We ran PBEsol on Fe₆Co₅Pd (P-3m1) and found that its a is 4.007 Å and its lattice parameter c is 9.875 Å. When the neutral Rh_Y defect (9-fold site) in Y₅Rh₂Pd (Fmmm) (relative to the pure elements, supercell of 32 atoms) is calculated with HSE06 (remark: doubtful: it includes the strain energy of another functional's geometry), the E_f is 0.22 eV. We ran PBEsol on the N_C defect in YRu₂Zn₂C (P4/mmm) (1/4 substitution) and found that its electronic density of states near the Fermi level (within about 0.4 eV) is 0.440 states/eV per atom. When the Ga_Sn defect in Ag₆SnSb (P4/mmm) (1/4 substitution) is calculated with LDA, the electronic density of states near the Fermi level (within about 0.4 eV) is 0.289 states/eV per atom. We ran PBEsol+U on europium(II) thiosilicate (Eu₂SiS₄) (P2₁/m) and found that its maximum spin magnetic moment on a single atom is 6.741 μ_B. We ran HSE06 on perovskite cadmium metastannate and found that its calculated energy gap is 2.53 eV. When it is measured, the optical gap is 3.0 eV (at an unstated temperature). We ran r2SCAN+rVV10 on the neutral Cr_Ni defect (next to 4 Cr and 8 Ni) in CrFeNi₆ (P4/mmm) (cell size N_atoms = 32) and found that its electronic density of states near the Fermi level (within about 0.4 eV) is 0.793 states/eV per atom, its spin polarization ratio near the Fermi energy is 10.54 %, its net spin magnetisation per cell is 38.93 μ_B and its maximum spin magnetic moment on a single atom is 3.199 μ_B. When CdIn2SnAs4 (I-42m) is calculated with PBEsol+D3(BJ), the formation energy per atom is -0.08 eV per atom.